DFT results

At the HSE12s level, C2 Cu1 Ge1 Mo4 (space group P-6m2, #187) shows an atomic volume of 12.8 Å3/atom.
At the r²SCAN level, As1 Cd3 Cl3 (space group Pm, #6) shows an atomic volume of 31.2 Å3/atom. When As1 Cd3 Cl3 (Pnma) is measured, the volume is 26.93 Å³/atom (diffraction).
At the PBEsol level, VSn2 intermetallic (space group Fddd, #70) shows an atomic volume of 19.6 Å3/atom. Experiment gives it a volume of 20.24 Å³/atom (diffraction).
According to rigid-ion Morse (force field), O3 Si1 Zn1 (space group R32, #155) (-0.5% biaxial strain in the (0001) plane) has an atomic volume of 8.9 Å3/atom. Measurements on unstrained O3 Si1 Zn1 (C2/c) find a volume of 11.05 Å³/atom (diffraction).
According to r²SCAN, Zr8Co3Cu (space group C222) (+0.5% biaxial strain in the (010) plane) has an atomic volume of 18.5 Å3/atom.
At the sX-LDA level, Ga2TeSe (space group P3m1) shows an atomic volume of 26.7 Å3/atom.
At the PBEsol level, Zr4N5 (zirconium nitride) (space group I4/m, #87) (+1.6% biaxial strain in the (001) plane) shows an atomic volume of 13.0 Å3/atom.
At the PET-MAD-S 1.6 (machine-learned potential) level, ScZr2Rh4Zn intermetallic (space group R-3m, #166) (+1.5% biaxial strain in the (11-20) plane) shows an atomic volume of 16.5 Å3/atom.